Within TASK, Ag2TeCl6 (space group R-3) (+1% biaxial strain in the (11-20) plane, other dimensions held) is found to have a calculated min. direct gap of 3.178 eV.
MoSr3O6 (space group C2/m) (under uniaxial strain of -0.75% in the [010] direction) was studied in DFT-HSE06, where its calculated min. direct gap equals 3.873 eV, its strain energy equals 0.386 meV atom⁻¹ and its uniaxial stress σ (positive in tension) equals -0.957 GPa.
Within evGW@r²SCAN, PbO (space group Amm2) is found to have a calculated min. direct gap of 2.927 eV. In the lab, PbO (P4/nmm) shows a smallest direct gap of 2.84 eV (300 K, optical absorption).
Within PBEsol+D3, ordered Mg0.5Cd0.5Te (space group Amm2) (under uniaxial strain of +1% in the [010] direction) is found to have a calculated min. direct gap of 1.354 eV.
Within ωB97X, LuHI2 (space group P63/mmc) (+0.8% uniaxial strain along [11-20]) is found to have a calculated min. direct gap of 8.568 eV.
Ga2LaAg3O6 (space group C2/m) (under uniaxial strain of -2% in the [100] direction) was studied in r²SCANh+SOC, where its calculated min. direct gap equals 2.157 eV.
Within revPBE0, Zn6Cd3MgS10 (space group Pm) is found to have a calculated min. direct gap of 3.477 eV.
Within DFT-HSE06, SrScAgTe3 (space group P21/m) is found to have a calculated min. direct gap of 1.145 eV.
Within DFT-HSE06, AgRaSH (space group P4/nmm) is found to have a calculated min. direct gap of 2.397 eV and a hole conductivity effective mass (directional harmonic mean) of 0.868 mₑ.
hydrophilite (CaCl2) was studied in GW (G0W0@PBE), where its calculated min. direct gap equals 8.664 eV. Experimentally, it has a band gap of 10.5 eV (single crystal, XPS and quantum yield).
Within DFT-HSE06, ordered Mg0.5Hg0.5Se (space group I-42d) is found to have a calculated min. direct gap of 1.640 eV.
GaAl2ScN4 (space group Cmmm) was studied in LAK, where its calculated min. direct gap equals 3.031 eV.
alpha-KrF2 (pressure: 2 GPa) was studied in vdW-DF2, where its calculated min. direct gap equals 3.368 eV.
CrIn2O6 (space group I-42m) was studied in DFT-PBEsol, where its calculated min. direct gap equals 2.034 eV.
CH3Cl3Sn (space group Pnma) (shear strain of +2.4% between the [001] and [010] directions) was studied in r²SCAN+D3(BJ), where its calculated min. direct gap equals 4.280 eV.
Within DFT-HSE06, SiBi4Te7 (space group P-3m1) (at 4 GPa) is found to have a calculated min. direct gap of 0.604 eV.
AuNaCaGeS4 (space group C2) (-4.5% isotropic strain within the (010) plane) was studied in DFT-HSE06, where its calculated min. direct gap equals 2.545 eV, its hole conductivity effective mass (directional harmonic mean) equals 0.762 mₑ and its mean in-plane stress σ∥ (positive = tensile) equals -3.878 GPa.
Within PBEsol+SOC, BeTe (space group P42/mnm) is found to have a calculated min. direct gap of 1.882 eV. As measured, BeTe (F-43m) has a smallest direct gap of 4.1 eV (298 K).
ZnHg2MgTe4 (space group Pmm2) (under uniaxial strain of -2% in the [001] direction) was studied in rSCAN, where its calculated min. direct gap equals 0.836 eV.
Within DFT-HSE06, GaNaAs (space group C2/m) is found to have a calculated min. direct gap of 0.953 eV.
Mg2Sc2O5 (space group P63/mmc) (-1.5% uniaxial strain along [1-100]) was studied in r²SCANh, where its calculated min. direct gap equals 4.847 eV.
Al3Ga3InSb7 (space group R3m) was studied in DFT-r2SCAN, where its calculated min. direct gap equals 0.373 eV.
Within HSE06+D3, C20H20S2 (space group P-1) (at 0.5 GPa) is found to have a calculated min. direct gap of 3.477 eV.
Sc2In2P3F3 (space group C2) (+1.5% uniaxial strain along [010]) was studied in DFT-HSE06, where its calculated min. direct gap equals 1.404 eV, its strain energy equals 0.597 meV atom⁻¹ and its uniaxial stress σ (positive in tension) equals 0.678 GPa.